Relaxed structures from a DFT study of Ni on Zr's site in Pb2ZrTiO6 (R3m)

They can include metastable forms and reference structures, such as a clean host or a free molecule. Learned potentials proposed many of the starting structures, and made any amorphous part.

A periodic cell (NiO36Pb12Ti6Zr5, charge -2, atomic moments summing to 2 μB), relaxed in r2SCAN with forces of up to 0.21 eV/Å left:
60
Lattice="5.7339 -6.621 -4.7477 -2.867 8.2762 -4.7477 5.7339 6.621 4.7477" pbc="T T T"
O 4.18 2.41 -7.601
Ti 2.911 1.676 -6.253
O 4.266 0.817 -5.292
O 2.801 3.306 -5.286
O 4.32 5.725 -5.292
O 7.111 5.717 -5.294
O 1.452 5.821 -5.281
O 5.695 -1.723 -5.227
Pb 2.936 -1.618 -4.756
Pb 0.129 3.221 -4.794
Pb 5.804 3.384 -4.797
Zr 5.789 0.007 -3.895
Zr 2.878 4.989 -3.865
Zr 8.674 5.012 -3.946
O 4.219 -0.797 -2.866
O 1.331 4.065 -2.856
O 7.103 4.069 -2.9
O 2.774 6.741 -2.859
O 7.192 9.031 -2.864
O 1.445 9.075 -2.887
O 7.226 -0.948 -2.84
O 5.713 1.745 -2.847
O 4.38 4.103 -2.842
O 8.475 6.682 -2.822
O 4.183 9.078 -2.827
Pb 0.096 7.048 -2.583
Pb 6.039 -3.371 -2.502
Pb 8.689 1.87 -2.474
Pb 5.956 6.652 -2.484
Pb 2.903 1.532 -2.37
Ti 2.881 -1.727 -1.495
Ti 8.599 -1.589 -1.47
Ti 5.739 3.32 -1.522
Ti 0.028 3.362 -1.511
Ti 2.94 8.239 -1.486
O 10.045 2.408 -0.561
O 7.188 2.498 -0.578
O 5.769 4.974 -0.573
O 1.398 7.478 -0.569
O 2.789 9.913 -0.554
O 2.935 -0.013 -0.534
O 8.604 -0.041 -0.502
O 1.379 2.439 -0.538
O 4.339 2.512 -0.508
O 4.283 7.467 -0.509
O 7.124 7.489 -0.55
O 4.373 12.434 -0.465
Pb 5.504 0.077 -0.065
Pb 0.08 0.216 -0.067
Pb 2.874 4.746 -0.004
Ni 2.814 1.64 0.762
Zr 8.555 1.68 0.879
Zr 5.736 6.553 0.893
O 2.839 3.337 1.861
O 8.641 3.441 1.869
O 4.213 5.662 1.895
O 7.292 5.809 1.91
O 5.705 8.33 1.87
O 4.29 10.596 1.912
Pb 5.297 3.051 2.152

A periodic cell (NiO36Pb12Ti6Zr5), relaxed in r2SCAN with forces of up to 0.23 eV/Å left:
60
Lattice="5.7339 -6.621 -4.7477 -2.867 8.2762 -4.7477 5.7339 6.621 4.7477" pbc="T T T"
O 4.417 2.536 -7.838
Ti 2.742 1.588 -6.188
O 4.3 0.861 -5.352
O 2.896 3.306 -5.311
O 4.353 5.719 -5.323
O 7.105 5.714 -5.308
O 1.456 5.921 -5.256
O 5.691 -1.726 -5.222
Pb 2.982 -1.658 -4.779
Pb 5.719 3.358 -4.843
Zr 5.816 0.002 -3.916
Zr 2.809 4.97 -3.918
Zr 8.614 5.047 -3.948
O 1.324 9.154 -3.097
O 7.26 -0.958 -2.855
O 4.201 -0.722 -2.883
O 5.719 1.783 -2.859
O 1.313 4.072 -2.86
O 4.402 4.204 -2.858
O 2.887 6.774 -2.882
O 8.62 6.777 -2.868
O 7.087 4.148 -2.826
O 4.15 9.139 -2.814
O 7.326 9.12 -2.84
Pb 6.065 -3.492 -2.569
Pb -0.025 7.055 -2.6
Pb 2.908 1.48 -2.497
Pb 8.714 1.895 -2.454
Pb 5.674 6.35 -2.501
Ti 2.871 -1.745 -1.529
Ti 5.753 3.25 -1.506
Ti 0.035 3.353 -1.496
Ti 2.981 8.204 -1.45
Ti 8.581 -1.521 -1.434
O 2.881 0.11 -0.553
O 5.677 4.96 -0.551
O 1.408 7.499 -0.619
O 2.816 9.913 -0.555
O 8.589 -0.018 -0.453
O 1.458 2.454 -0.521
O 4.26 2.472 -0.534
O 7.169 2.511 -0.53
O 10.032 2.458 -0.543
O 7.172 7.428 -0.475
O 4.298 7.459 -0.48
O 4.393 12.44 -0.451
Pb 5.559 0.003 -0.112
Pb 0.136 0.153 -0.087
Pb 2.892 4.751 -0.077
Pb 5.697 9.893 0.012
Ni 2.867 1.653 0.615
Zr 8.599 1.647 0.942
Zr 5.711 6.513 0.942
O 2.87 3.172 1.673
O 8.666 3.454 1.91
O 4.195 5.609 1.919
O 7.281 5.797 1.941
O 5.674 8.316 1.897
O 4.292 10.602 1.9
Pb 5.359 3.055 2.154

A periodic cell (NiO36Pb12Ti6Zr5, atomic moments summing to 1.9 μB), relaxed in r2SCAN with forces of up to 0.24 eV/Å left:
60
Lattice="5.7339 -6.621 -4.7477 -2.867 8.2762 -4.7477 5.7339 6.621 4.7477" pbc="T T T"
O 4.468 2.552 -7.762
O 2.984 0.173 -7.595
O 1.645 2.517 -7.585
Ti 2.729 1.595 -6.182
O 4.315 0.896 -5.328
O 2.933 3.314 -5.311
O 4.376 5.701 -5.317
O 7.129 5.694 -5.337
O 5.569 -1.673 -5.238
O 1.474 5.956 -5.249
Pb 3.044 -1.694 -4.813
Pb 5.618 3.361 -4.812
Zr 5.816 -0.008 -3.888
Zr 2.75 4.929 -3.931
Zr 8.553 5.082 -3.908
O 4.171 -0.709 -2.863
O 1.255 4.112 -2.856
O 4.37 4.179 -2.862
O 3 6.715 -2.883
O 1.552 9.062 -2.92
O 7.24 -1.003 -2.84
O 5.678 1.76 -2.828
O 7.086 4.11 -2.79
O 4.269 9.097 -2.776
Pb 6.116 -3.501 -2.579
Pb -0.084 7.061 -2.553
Pb 8.732 1.884 -2.484
Pb 5.47 6.434 -2.492
Pb 2.504 11.332 -2.545
Pb 2.975 1.484 -2.444
Ti 2.861 -1.758 -1.53
Ti 5.793 3.262 -1.496
Ti 0.015 3.382 -1.523
Ti 2.89 8.241 -1.475
Ti 8.593 -1.532 -1.443
O 9.948 2.527 -0.558
O 1.424 7.454 -0.579
O 8.588 -0.028 -0.457
O 2.844 0.098 -0.478
O 1.321 2.491 -0.548
O 4.249 2.453 -0.506
O 7.13 2.495 -0.482
O 5.601 4.943 -0.528
O 4.289 7.448 -0.519
O 7.17 7.441 -0.457
O 2.892 9.909 -0.526
O 4.39 12.406 -0.447
Pb 5.613 -0.013 -0.062
Pb 0.278 0.213 -0.11
Pb 2.97 4.726 -0.078
Pb 5.537 9.884 -0.055
Ni 2.954 1.627 0.691
Zr 8.646 1.64 0.931
Zr 5.731 6.534 0.934
O 2.952 3.18 1.703
O 8.668 3.458 1.92
O 4.189 5.614 1.901
O 5.569 8.328 1.896
O 4.243 10.62 1.869
O 7.235 5.817 2.025

A periodic cell (NiO36Pb12Ti6Zr5, charge +2), relaxed in r2SCAN with forces of up to 0.15 eV/Å left:
60
Lattice="5.7339 -6.621 -4.7477 -2.867 8.2762 -4.7477 5.7339 6.621 4.7477" pbc="T T T"
O 4.403 2.62 -7.804
Ti 2.723 1.604 -6.172
O 4.334 0.921 -5.352
O 7.203 5.67 -5.45
O 2.838 3.323 -5.27
O 4.399 5.673 -5.322
O 5.594 -1.729 -5.191
O 1.493 5.977 -5.24
Pb 3.026 -1.656 -4.809
Pb 5.586 3.312 -4.793
Zr 5.815 -0.018 -3.893
Zr 2.809 4.997 -3.891
Zr 8.625 5.037 -3.886
O 1.292 9.13 -3.086
O 5.76 1.789 -2.86
O 8.681 6.784 -2.867
O 3.024 6.855 -2.903
O 3.08 -3.155 -2.842
O 7.241 -0.994 -2.815
O 4.197 -0.665 -2.837
O 1.288 4.152 -2.822
O 4.36 4.191 -2.828
O 7.053 4.23 -2.798
O 7.27 9.104 -2.783
O 3.952 9.515 -2.794
Pb -0.118 7.046 -2.598
Pb 5.938 -3.48 -2.531
Pb 2.942 1.495 -2.482
Pb 8.793 1.843 -2.477
Pb 5.678 6.328 -2.492
Pb 2.314 11.049 -2.366
Ti 2.852 -1.775 -1.545
Ti 8.542 -1.504 -1.45
Ti 5.799 3.25 -1.503
Ti 0.079 3.36 -1.476
Ti 2.947 8.121 -1.43
O 1.452 7.393 -0.615
O 2.776 0.121 -0.516
O 4.298 2.391 -0.539
O 10.048 2.406 -0.524
O 1.489 2.527 -0.474
O 7.225 2.561 -0.549
O 5.602 4.946 -0.516
O 7.203 7.383 -0.455
O 4.326 7.496 -0.481
O 2.688 9.88 -0.528
O 4.409 12.299 -0.499
O 8.522 -0.057 -0.372
Pb 5.527 0.01 -0.205
Pb 0.188 0.191 -0.112
Pb 3.008 4.766 -0.118
Pb 5.714 9.891 0.021
Ni 2.878 1.66 0.618
Zr 8.62 1.682 0.912
Zr 5.744 6.5 0.977
O 3.105 3.18 1.655
O 4.173 5.668 1.932
O 5.716 8.314 1.937
O 4.272 10.582 1.918
O 7.255 5.706 1.985

A periodic cell (NiO36Pb12Ti6Zr5, charge +2, atomic moments summing to 1.8 μB), relaxed in r2SCAN with forces of up to 0.16 eV/Å left:
60
Lattice="5.7339 -6.621 -4.7477 -2.867 8.2762 -4.7477 5.7339 6.621 4.7477" pbc="T T T"
O 4.423 2.618 -7.789
O 3.025 0.172 -7.624
Ti 2.703 1.601 -6.17
O 4.328 0.914 -5.357
O 2.835 3.304 -5.28
O 4.369 5.678 -5.336
O 7.138 5.74 -5.31
O 5.587 -1.738 -5.172
O 1.493 5.998 -5.245
Pb 3.042 -1.677 -4.81
Pb 5.653 3.353 -4.842
Zr 5.856 0.011 -3.91
Zr 2.778 4.974 -3.897
Zr 8.606 5.037 -3.914
O 1.311 9.143 -3.114
O 5.766 1.797 -2.866
O 4.367 4.183 -2.864
O 2.974 6.791 -2.878
O 3.053 -3.156 -2.836
O 7.235 -0.987 -2.837
O 4.176 -0.615 -2.849
O 1.271 4.126 -2.827
O 7.058 4.212 -2.768
O 7.307 9.068 -2.813
O 4.125 9.211 -2.775
Pb -0.1 7.18 -2.563
Pb 6.035 -3.453 -2.534
Pb 8.792 1.813 -2.456
Pb 5.608 6.34 -2.495
Pb 2.468 11.289 -2.519
Pb 2.961 1.442 -2.412
Ti 2.851 -1.788 -1.523
Ti 5.828 3.258 -1.528
Ti 0.037 3.358 -1.475
Ti 8.585 -1.522 -1.426
Ti 2.988 8.195 -1.441
O 1.4 7.454 -0.661
O 4.226 2.359 -0.604
O 2.737 0.099 -0.498
O 10.045 2.413 -0.53
O 1.478 2.483 -0.504
O 7.177 2.539 -0.495
O 5.554 4.924 -0.515
O 7.183 7.361 -0.468
O 2.748 9.91 -0.547
O 4.426 12.325 -0.453
O 8.528 -0.025 -0.423
O 4.3 7.487 -0.445
Pb 5.601 -0.008 -0.127
Pb 0.151 0.166 -0.091
Pb 2.965 4.761 -0.108
Pb 5.676 9.89 0.019
Ni 2.866 1.665 0.612
Zr 8.608 1.642 0.952
Zr 5.741 6.494 0.965
O 2.985 3.199 1.639
O 4.17 5.664 1.939
O 5.698 8.306 1.928
O 4.266 10.564 1.922
O 7.26 5.732 1.993

A periodic cell (NiO36Pb12Ti6Zr5, charge +4), relaxed in r2SCAN with forces of up to 0.17 eV/Å left:
60
Lattice="5.7339 -6.621 -4.7477 -2.867 8.2762 -4.7477 5.7339 6.621 4.7477" pbc="T T T"
O 1.571 2.628 -7.559
Ti 2.734 1.637 -6.29
O 4.37 0.645 -5.562
O 3.116 3.287 -5.37
O 5.985 -1.735 -5.26
O 1.281 5.598 -5.257
O 7.04 5.604 -5.268
O 4.246 5.871 -5.247
Pb 2.91 -1.62 -4.863
Pb 5.673 3.405 -4.861
Pb 0.064 3.255 -4.825
Zr 5.735 -0.087 -3.866
Zr 2.864 4.909 -3.918
Zr 8.676 5.053 -3.943
O -1.211 8.808 -3.105
O 1.342 9.178 -3
O 4.325 -1.101 -2.874
O 5.061 1.683 -2.867
O 1.699 3.475 -2.883
O 8.349 6.734 -2.868
O 7.319 -0.778 -2.79
O 1.766 -0.282 -2.803
O 7.175 3.9 -2.787
O -1.134 4.33 -2.843
O 4.474 4.373 -2.786
O 2.261 6.627 -2.799
O 4.205 8.853 -2.842
Pb 5.966 -3.409 -2.585
Pb 5.798 6.59 -2.564
Pb 8.618 1.7 -2.492
Pb 0.207 7.279 -2.363
Pb 2.882 1.625 -2.234
Ti -0.11 3.361 -1.554
Ti 2.901 -1.788 -1.535
Ti 5.812 3.407 -1.531
Ti 8.577 -1.533 -1.407
Ti 3.023 8.287 -1.39
O 3.134 0.114 -0.565
O 6.998 2.293 -0.559
O 8.732 -0.005 -0.462
O 1.457 2.181 -0.537
O 4.075 2.558 -0.486
O 9.923 2.674 -0.531
O 4.263 7.312 -0.521
O 7.142 7.601 -0.507
O 1.351 7.675 -0.49
O 3.045 9.892 -0.479
O 4.235 12.671 -0.502
O 5.916 4.919 -0.448
Pb 0.129 0.035 -0.203
Pb 5.593 0.096 -0.161
Pb 2.811 4.731 -0.095
Ni 2.853 1.594 0.671
Zr 8.534 1.686 0.916
Zr 5.705 6.605 0.94
O 2.69 3.123 1.739
O 8.283 3.485 1.881
O 5.379 8.351 1.929
O 4.33 5.523 1.978
Pb 5.279 3.174 2.138

A periodic cell (NiO36Pb12Ti6Zr5, charge +4, atomic moments summing to 1.8 μB), relaxed in r2SCAN with forces of up to 0.14 eV/Å left:
60
Lattice="5.7339 -6.621 -4.7477 -2.867 8.2762 -4.7477 5.7339 6.621 4.7477" pbc="T T T"
O 4.424 2.362 -7.833
O 1.609 2.745 -7.591
Pb 3.141 4.71 -7.285
Ti 2.795 1.575 -6.208
O 3.089 3.316 -5.394
O 5.985 -1.731 -5.305
O 4.192 0.658 -5.349
O 7.024 5.583 -5.298
O 4.235 5.834 -5.349
O 1.24 5.632 -5.149
Pb 5.704 3.289 -4.91
Pb 2.926 -1.593 -4.834
Pb 0.08 3.262 -4.849
Zr 8.629 5.028 -3.955
Zr 5.764 -0.11 -3.9
Zr 2.916 4.981 -3.89
O 1.351 9.281 -3.02
O 1.861 -0.282 -2.862
O 1.722 3.501 -2.907
O -1.202 4.246 -2.863
O 8.353 6.769 -2.877
O 4.425 -1.272 -2.849
O 7.381 -0.732 -2.821
O 5.082 1.62 -2.835
O 7.177 3.879 -2.806
O 4.509 4.313 -2.808
O 2.652 6.708 -2.798
O 4.237 8.947 -2.787
Pb 0.073 6.998 -2.576
Pb 8.614 1.721 -2.502
Pb 5.733 6.632 -2.531
Pb 2.901 1.658 -2.249
Ti -0.124 3.34 -1.554
Ti 2.893 -1.772 -1.496
Ti 5.8 3.42 -1.54
Ti 8.587 -1.521 -1.426
Ti 2.964 8.196 -1.404
O 3.135 0.127 -0.559
O 1.443 2.178 -0.57
O 7.008 2.303 -0.561
O 2.964 9.935 -0.551
O 4.059 2.596 -0.508
O 9.939 2.678 -0.52
O 5.909 4.94 -0.479
O 1.331 7.638 -0.507
O 7.061 7.624 -0.545
O 4.21 12.699 -0.491
O 8.746 -0.019 -0.438
O 4.231 7.332 -0.446
Pb 0.085 0.098 -0.104
Pb 5.59 0.117 -0.123
Pb 2.847 4.785 -0.122
Ni 2.824 1.63 0.664
Zr 8.501 1.717 0.923
Zr 5.731 6.602 0.957
O 2.592 3.153 1.689
O 8.209 3.501 1.929
O 4.352 5.465 1.954
O 5.428 8.315 1.962
Pb 5.355 3.109 2.214

A periodic cell (NiO36Pb12Ti6Zr5, charge -4), relaxed in r2SCAN with forces of up to 0.21 eV/Å left:
60
Lattice="5.7339 -6.621 -4.7477 -2.867 8.2762 -4.7477 5.7339 6.621 4.7477" pbc="T T T"
O 3.006 0.131 -7.603
O 3.885 2.7 -7.594
Ti 2.849 1.692 -6.233
O 4.282 0.833 -5.276
O 4.315 5.736 -5.264
O 7.143 5.702 -5.292
O 1.417 5.767 -5.302
O 5.713 -1.729 -5.215
O 2.814 3.294 -5.219
Pb 5.751 3.352 -4.896
Pb 2.876 -1.579 -4.771
Zr 5.788 -0.003 -3.899
Zr 2.853 5.024 -3.851
Zr 8.631 5.046 -3.895
O 4.219 -0.838 -2.883
O 5.78 1.735 -2.85
O 1.338 4.057 -2.871
O 2.719 6.77 -2.853
O 7.221 -0.887 -2.801
O 4.361 4.15 -2.811
O 7.175 4.098 -2.822
O 7.097 8.947 -2.769
O 4.308 8.993 -2.825
O 1.789 9.321 -2.828
Ni -0.031 9.46 -2.763
Pb 5.973 -3.32 -2.505
Pb 5.742 6.826 -2.483
Pb -0.013 6.911 -2.542
Pb 8.573 1.695 -2.443
Pb 2.885 1.629 -2.31
Ti 5.784 3.388 -1.578
Ti 2.895 -1.753 -1.547
Ti 8.592 -1.653 -1.512
Ti -0.046 3.39 -1.549
Ti 2.883 8.285 -1.502
O 1.372 2.478 -0.667
O 2.86 -0.079 -0.645
O 8.604 -0.005 -0.578
O 10.064 2.411 -0.575
O 4.375 2.51 -0.634
O 7.173 2.467 -0.568
O 7.16 7.392 -0.568
O 4.352 7.453 -0.597
O 4.335 12.357 -0.575
O 5.764 4.942 -0.543
O 1.433 7.516 -0.524
O 2.923 9.921 -0.502
Pb 0.38 0.317 -0.138
Pb 5.355 0.303 -0.106
Pb 2.873 4.375 -0.033
Pb 5.749 9.894 -0.036
Zr 8.608 1.625 0.837
Zr 5.681 6.557 0.864
O 8.627 3.409 1.809
O 7.246 5.732 1.845
O 5.698 8.321 1.841
O 4.238 5.652 1.919
O 4.337 10.621 1.877
O 2.771 3.383 1.968
Pb 5.578 3.241 2.273

A periodic cell (NiO36Pb12Ti6Zr5, charge -1, atomic moments summing to 1 μB), relaxed in r2SCAN with forces of up to 0.26 eV/Å left:
60
Lattice="5.7339 -6.621 -4.7477 -2.867 8.2762 -4.7477 5.7339 6.621 4.7477" pbc="T T T"
O 4.152 2.393 -7.614
Ti 2.897 1.675 -6.235
O 4.26 0.799 -5.285
O 2.796 3.31 -5.272
O 4.326 5.719 -5.325
O 7.097 5.704 -5.312
O 1.445 5.871 -5.252
O 5.716 -1.744 -5.209
Pb 2.948 -1.591 -4.763
Pb 0.156 3.215 -4.77
Pb 5.805 3.384 -4.822
Zr 8.679 5.001 -3.959
Zr 5.806 0.012 -3.892
Zr 2.886 5.01 -3.864
O 1.289 9.138 -3.012
O 7.255 -0.99 -2.857
O 5.752 1.751 -2.857
O 4.402 4.135 -2.856
O 7.118 4.073 -2.902
O 2.758 6.785 -2.864
O 4.229 -0.765 -2.836
O 1.359 4.055 -2.833
O 8.456 6.666 -2.822
O 7.161 9.026 -2.833
O 4.114 9.112 -2.839
Pb 0.064 7.036 -2.586
Pb 6.02 -3.388 -2.514
Pb 8.684 1.898 -2.456
Pb 5.982 6.609 -2.473
Pb 2.926 1.551 -2.414
Ti 2.874 -1.73 -1.504
Ti 0.028 3.346 -1.493
Ti 5.764 3.329 -1.529
Ti 2.978 8.209 -1.452
Ti 8.589 -1.542 -1.442
O 4.352 2.52 -0.559
O 7.213 2.518 -0.571
O 5.791 4.986 -0.571
O 1.394 7.49 -0.594
O 2.776 9.91 -0.573
O 8.603 -0.029 -0.481
O 2.899 0.079 -0.495
O 1.438 2.417 -0.493
O 10.064 2.409 -0.529
O 4.289 7.468 -0.477
O 7.136 7.477 -0.52
O 4.38 12.471 -0.443
Pb 5.495 0.087 -0.098
Pb 0.065 0.182 -0.05
Pb 2.877 4.727 -0.046
Ni 2.785 1.617 0.7
Zr 8.544 1.691 0.917
Zr 5.739 6.533 0.923
O 2.817 3.18 1.727
O 8.649 3.452 1.918
O 4.208 5.595 1.896
O 7.3 5.807 1.932
O 5.72 8.317 1.902
O 4.313 10.599 1.932
Pb 5.3 3.055 2.142

A periodic cell (NiO36Pb12Ti6Zr5, charge -1, atomic moments summing to 2.9 μB), relaxed in r2SCAN with forces of up to 0.24 eV/Å left:
60
Lattice="5.7339 -6.621 -4.7477 -2.867 8.2762 -4.7477 5.7339 6.621 4.7477" pbc="T T T"
O 4.202 2.402 -7.618
Ti 2.895 1.679 -6.244
O 4.272 0.811 -5.299
O 2.807 3.311 -5.287
O 4.319 5.726 -5.309
O 7.099 5.7 -5.316
O 1.447 5.848 -5.272
O 5.704 -1.729 -5.226
Pb 2.944 -1.604 -4.761
Pb 0.129 3.224 -4.782
Pb 5.792 3.382 -4.791
Zr 8.674 5.003 -3.951
Zr 5.792 0.011 -3.89
Zr 2.875 4.995 -3.86
O 7.246 -0.977 -2.859
O 4.228 -0.791 -2.852
O 7.103 4.086 -2.893
O 2.772 6.77 -2.868
O 7.202 9.045 -2.853
O 1.371 9.097 -2.939
O 5.734 1.748 -2.842
O 1.337 4.069 -2.849
O 4.384 4.116 -2.841
O 8.476 6.684 -2.837
O 4.14 9.11 -2.839
Pb 0.056 7.019 -2.553
Pb 5.98 -3.367 -2.494
Pb 8.675 1.88 -2.469
Pb 5.972 6.6 -2.481
Pb 2.892 1.545 -2.382
Ti 2.875 -1.726 -1.502
Ti 8.586 -1.568 -1.46
Ti 5.743 3.312 -1.513
Ti 0.025 3.353 -1.499
Ti 2.956 8.22 -1.477
O 10.048 2.418 -0.552
O 7.197 2.506 -0.573
O 5.773 4.981 -0.574
O 1.401 7.472 -0.584
O 2.774 9.913 -0.569
O 2.906 0.031 -0.517
O 8.601 -0.038 -0.498
O 1.412 2.431 -0.519
O 4.34 2.515 -0.501
O 4.284 7.469 -0.5
O 7.145 7.477 -0.542
O 4.364 12.441 -0.477
Pb 5.521 0.071 -0.089
Pb 0.09 0.189 -0.052
Pb 2.888 4.76 -0.037
Ni 2.819 1.637 0.773
Zr 8.56 1.68 0.896
Zr 5.737 6.549 0.905
O 2.832 3.263 1.795
O 8.642 3.446 1.89
O 4.219 5.616 1.885
O 7.299 5.812 1.917
O 5.724 8.328 1.882
O 4.304 10.596 1.914
Pb 5.338 3.071 2.178

A periodic cell (NiO36Pb12Ti6Zr5, charge +1, atomic moments summing to 0.9 μB), relaxed in r2SCAN with forces of up to 0.21 eV/Å left:
60
Lattice="5.7339 -6.621 -4.7477 -2.867 8.2762 -4.7477 5.7339 6.621 4.7477" pbc="T T T"
O 4.432 2.585 -7.8
Ti 2.723 1.591 -6.173
O 4.315 0.906 -5.342
O 2.865 3.313 -5.293
O 4.367 5.692 -5.323
O 7.129 5.73 -5.316
O 1.492 5.973 -5.25
O 5.61 -1.718 -5.209
Pb 3.035 -1.687 -4.793
Pb 5.667 3.337 -4.833
Zr 5.83 -0.004 -3.905
Zr 2.784 4.97 -3.905
Zr 8.601 5.046 -3.923
O 1.326 9.158 -3.102
O 4.191 -0.682 -2.866
O 4.376 4.197 -2.856
O 2.939 6.788 -2.875
O 8.701 6.786 -2.865
O 3.004 -3.168 -2.823
O 7.241 -0.991 -2.84
O 5.731 1.786 -2.848
O 1.28 4.1 -2.839
O 7.06 4.194 -2.784
O 7.325 9.097 -2.821
O 4.131 9.193 -2.783
Pb -0.072 7.074 -2.578
Pb 6.049 -3.476 -2.545
Pb 2.958 1.491 -2.475
Pb 5.627 6.333 -2.494
Pb 2.457 11.275 -2.533
Pb 8.781 1.829 -2.449
Ti 2.86 -1.758 -1.525
Ti 5.794 3.249 -1.505
Ti 0.044 3.357 -1.48
Ti 8.583 -1.522 -1.427
Ti 2.974 8.188 -1.438
O 1.41 7.48 -0.618
O 2.772 9.92 -0.555
O 2.802 0.114 -0.524
O 4.247 2.433 -0.547
O 10.033 2.437 -0.528
O 1.454 2.49 -0.481
O 7.172 2.532 -0.498
O 5.596 4.947 -0.525
O 7.179 7.391 -0.46
O 8.55 -0.02 -0.437
O 4.295 7.481 -0.45
O 4.425 12.366 -0.439
Pb 5.557 -0.006 -0.126
Pb 0.179 0.184 -0.081
Pb 2.955 4.758 -0.096
Pb 5.663 9.901 0.011
Ni 2.874 1.666 0.622
Zr 8.611 1.643 0.957
Zr 5.741 6.502 0.961
O 2.954 3.188 1.67
O 4.178 5.637 1.926
O 5.668 8.304 1.935
O 4.27 10.577 1.908
O 7.259 5.741 1.984

A periodic cell (NiO36Pb12Ti6Zr5, charge +1, atomic moments summing to 2.8 μB), relaxed in r2SCAN with forces of up to 0.23 eV/Å left:
60
Lattice="5.7339 -6.621 -4.7477 -2.867 8.2762 -4.7477 5.7339 6.621 4.7477" pbc="T T T"
O 4.47 2.553 -7.791
O 2.965 0.189 -7.617
O 1.68 2.551 -7.638
Ti 2.734 1.584 -6.185
O 7.126 5.691 -5.36
O 5.574 -1.668 -5.264
O 4.297 0.882 -5.334
O 2.927 3.317 -5.335
O 4.384 5.682 -5.339
O 1.484 5.968 -5.272
Pb 3.056 -1.685 -4.852
Pb 5.653 3.35 -4.798
Zr 5.818 -0.019 -3.887
Zr 2.755 4.927 -3.943
Zr 8.558 5.089 -3.928
O 7.235 -1.03 -2.855
O 4.17 -0.715 -2.878
O 1.25 4.11 -2.884
O 4.367 4.185 -2.865
O 2.988 6.73 -2.909
O 1.536 9.08 -2.931
O 5.683 1.754 -2.829
O 7.075 4.125 -2.818
O 4.238 9.147 -2.79
Pb 6.175 -3.538 -2.555
Pb 2.965 1.486 -2.467
Pb 8.725 1.898 -2.505
Pb 5.481 6.408 -2.492
Pb -0.093 7.01 -2.536
Pb 2.528 11.275 -2.547
Ti 2.858 -1.779 -1.57
Ti 8.604 -1.526 -1.453
Ti 5.785 3.259 -1.493
Ti 0.015 3.383 -1.541
Ti 2.887 8.223 -1.477
O 1.325 2.479 -0.571
O 9.968 2.509 -0.572
O 1.417 7.449 -0.589
O 8.591 -0.036 -0.451
O 2.937 0.135 -0.477
O 4.277 2.473 -0.488
O 7.155 2.517 -0.503
O 5.616 4.955 -0.539
O 4.278 7.442 -0.534
O 7.159 7.448 -0.476
O 2.877 9.907 -0.539
O 4.39 12.411 -0.47
Pb 5.535 -0.039 -0.076
Pb 0.24 0.252 -0.105
Pb 2.973 4.752 -0.103
Pb 5.548 9.884 -0.061
Ni 2.96 1.631 0.677
Zr 8.628 1.642 0.899
Zr 5.728 6.534 0.928
O 2.918 3.161 1.683
O 8.655 3.461 1.9
O 4.18 5.61 1.883
O 5.564 8.338 1.869
O 4.238 10.627 1.859
O 7.25 5.858 2.037

A periodic cell (NiO36Pb12Ti6Zr5, charge +1, atomic moments summing to 4.6 μB), relaxed in r2SCAN with forces of up to 0.13 eV/Å left:
60
Lattice="5.7339 -6.621 -4.7477 -2.867 8.2762 -4.7477 5.7339 6.621 4.7477" pbc="T T T"
O 4.355 2.464 -7.702
Ti 2.762 1.611 -6.217
O 7.146 5.708 -5.364
O 4.305 0.853 -5.345
O 2.911 3.328 -5.331
O 4.37 5.711 -5.342
O 1.484 5.943 -5.283
O 5.6 -1.698 -5.247
Pb 3.07 -1.671 -4.851
Pb 5.655 3.358 -4.792
Zr 5.823 -0.014 -3.888
Zr 2.778 4.938 -3.93
Zr 8.575 5.055 -3.926
O 4.178 -0.716 -2.882
O 5.673 1.76 -2.851
O 1.297 4.09 -2.852
O 4.378 4.194 -2.877
O 2.954 6.752 -2.912
O 8.651 6.758 -2.852
O 1.484 9.1 -2.934
O 7.337 9.126 -2.876
O 7.239 -0.978 -2.845
O 7.08 4.116 -2.849
O 4.208 9.139 -2.813
Pb 6.088 -3.454 -2.532
Pb 8.75 1.86 -2.513
Pb 5.541 6.437 -2.513
Pb -0.115 6.986 -2.524
Pb 2.526 11.31 -2.535
Pb 3.014 1.484 -2.411
Ti 2.849 -1.773 -1.567
Ti 8.605 -1.543 -1.479
Ti 5.789 3.27 -1.504
Ti 0.038 3.35 -1.525
Ti 2.9 8.227 -1.483
O 4.29 2.512 -0.552
O 9.984 2.475 -0.582
O 5.657 4.976 -0.564
O 1.403 7.451 -0.612
O 2.863 9.916 -0.566
O 8.611 -0.031 -0.486
O 2.948 0.102 -0.507
O 1.343 2.439 -0.531
O 7.162 2.512 -0.525
O 4.283 7.452 -0.542
O 7.175 7.474 -0.487
O 4.391 12.406 -0.486
Pb 0.167 0.23 -0.059
Pb 3 4.75 -0.094
Pb 5.59 9.874 -0.052
Pb 5.525 -0.028 -0.047
Ni 2.888 1.618 0.745
Zr 8.603 1.645 0.886
Zr 5.762 6.545 0.915
O 2.888 3.241 1.724
O 8.669 3.459 1.882
O 4.198 5.634 1.861
O 5.602 8.339 1.874
O 4.271 10.628 1.87
O 7.255 5.837 2.02
